Computed values

Calculations on monoclinic BeF2H2O6SSr2 [C2] with HSEsol yield a computed band gap of 7.4 eV.
With r2SCAN+rVV10, we obtain for cubic Al4CRbScSe6 [F-43m] a computed band gap of 2.1 eV.
With r²SCAN, we obtain for chalcopyrite CdGeP2 a computed band gap of 1.2 eV. In experiments on it, the band gap is 1.72 eV (chalcopyrite).
Calculations on monoclinic AlInSe2 [C2/c] with HSE06 yield a computed band gap of 1.6 eV.
With r²SCAN, we obtain for trigonal MgMnN5W3 [P3m1] a computed band gap of 0.0 eV.
With HSE06, we obtain for tetragonal AgAlBe2S4 [I-4] a computed band gap of 3.8 eV.
With HSE06, we obtain for monoclinic B9C2N9 [Pm] a computed band gap of 0.6 eV.
With r²SCAN, we obtain for monoclinic MoNb4O13 [Pm] a computed band gap of 2.3 eV.
With r²SCAN, we obtain for tetragonal Au3Cd5 [I4/mcm] a computed band gap of 0.0 eV.
With r2SCANh, we obtain for SmTiO2N [Pc] (remark: 4f levels left out) a computed band gap of 2.9 eV.
Calculations on orthorhombic Ag2CsTe2 [Pnma] with r²SCAN yield a computed band gap of 0.0 eV.
Calculations on orthorhombic GeSe4Sn3 [Pmc21] with HSE06 yield a computed band gap of 1.1 eV.
Calculations on cubic As4ClCs2NaO12Ta2 [Fd-3] with HSE06 yield a computed band gap of 4.3 eV.
Calculations on orthorhombic N3SmW [Pna21] with HSE06 (remark: 4f levels left out) yield a computed band gap of 2.0 eV.
Calculations on triclinic AlS3Si [P-1] with HSE06 yield a computed band gap of 3.4 eV.
With HSE06, we obtain for orthorhombic B3O8Tc [P212121] a computed band gap of 4.0 eV.
Calculations on trigonal AsGe6N7 [P31c] with HSE06 yield a computed band gap of 2.8 eV.
Calculations on hexagonal MgN2Ti [P63/mmc] with r2SCAN+rVV10 yield a computed band gap of 0.2 eV.
With r²SCAN, we obtain for RbGdHfO4 [P-421m] a computed band gap of 4.1 eV.
Calculations on monoclinic S3ScSi [C2/m] with r²SCAN yield a computed band gap of 1.4 eV.
With r²SCAN, we obtain for orthorhombic NiTbZn [Pnma] (remark: 4f levels left out) a computed band gap of 0.0 eV.
Calculations on tetragonal Cl2Zn [P42/mnm] with r2SCAN+rVV10 yield a computed band gap of 3.5 eV.
Calculations on tetragonal AsIn2LiSe2 [I-4m2] with HSE06 yield a computed band gap of 1.5 eV.
Calculations on trigonal GeTe5Zn4 [P3m1] with HSE06 yield a computed band gap of 1.6 eV.
Calculations on orthorhombic BeS2Zn [Pna21] (start: r²SCAN) with GW (G₀W₀@r2SCAN) yield a computed band gap of 5.2 eV.
With HSE06, we obtain for orthorhombic CuS3ScSr [Cmcm] a computed band gap of 1.9 eV. Experiment gives it a band gap of 2.24 eV (powder, diffuse reflectance).
Calculations on triclinic Bi2C2KNa2O13RbSi2 [P-1] with HSE06 yield a computed band gap of 5.0 eV.
With HSE06, we obtain for tetragonal As4GeSiZn2 [I-4] a computed band gap of 1.4 eV.
With HSE06, we obtain for tetragonal Br2Cl14CsMg5Rb5 [I4mm] a computed band gap of 5.7 eV.
With HSE06, we obtain for rhombohedral AlBe3N3 [R3m] a computed band gap of 5.4 eV.
Calculations on Cd2PI [Pna21] with r²SCAN yield a computed band gap of 1.7 eV.
Calculations on HfZrSe3S [P3m1] with HSE06 yield a computed band gap of 1.1 eV.